Calculated properties

DFT-HSE06 predicts that K2NaGaP2 (Ibam) has a calculated band gap of 2.26 eV. DFT-r2SCAN predicts that VRhAs (P4/nmm) has a density of 8.55 g/cm³, an energy above competing phases of 117 meV/atom, a cohesive energy of 4.83 eV/atom and a states at Fermi level of 0.43 per eV per atom. DFT-HSE06 gives CsRb2YF6 (R3) a calculated least direct gap of 8.47 eV. DFT-r2SCAN predicts that VZn3(100) surface (Pm-3m) has a surface energy of 1.99 J/m2. r2SCAN+rVV10 gives GeTa2Te4 (P2/m) a density of 8.55 g/cm³, an energy above competing phases of 50 meV/atom, a cohesive energy of 4.77 eV/atom and a states at Fermi level of 0.20 per eV per atom. r2SCAN+rVV10 gives Bi2MnTe3I2 (R-3m) a density of 6.56 g/cm³, an energy above competing phases of 15 meV/atom and a cohesive energy of 2.83 eV/atom. DFT-r2SCAN gives PbCrO3 (Pm-3m) a calculated band gap of 0.00 eV. DFT-r2SCAN gives BaIrSbF (P4/mmm) a rise of pressure for each kelvin at fixed volume and 300 K by r2SCAN of 2.55 MPa/K. DFT-HSE06 gives TiVF6 (Fm-3m) a volume of 15.1 Å³/atom. DFT-r2SCAN gives Li2MgTl (F-43m) a density of 5.14 g/cm³, a cohesive energy of 1.99 eV/atom and a states at Fermi level of 0.27 per eV per atom. DFT-PBEsol gives TlCuMgSe2 (Cccm) a formation energy of -0.56 eV/atom. DFT-PBE gives C14 VBe2 (P63/mmc) a volume of 9.7 Å³/atom. DFT-r2SCAN predicts that LiSrN (P42/mmc) has a density of 3.34 g/cm³, an energy above competing phases of -16 meV/atom and a cohesive energy of 3.33 eV/atom. DFT-HSE06 gives Ruddlesden-Popper Ba2ZrO4 (I4/mmm) a volume of 16.8 Å³/atom. In experiments on Ba2ZrO4 (I4/mmm), the volume is 17.16 Å³/atom (diffraction). DFT-r2SCAN predicts that K5Au4O8F (P4/m) has a bulk modulus of 50 GPa. DFT-r2SCAN gives As2TeSe2 (Cm) a density of 4.37 g/cm³, an energy above competing phases of 40 meV/atom and a cohesive energy of 2.67 eV/atom.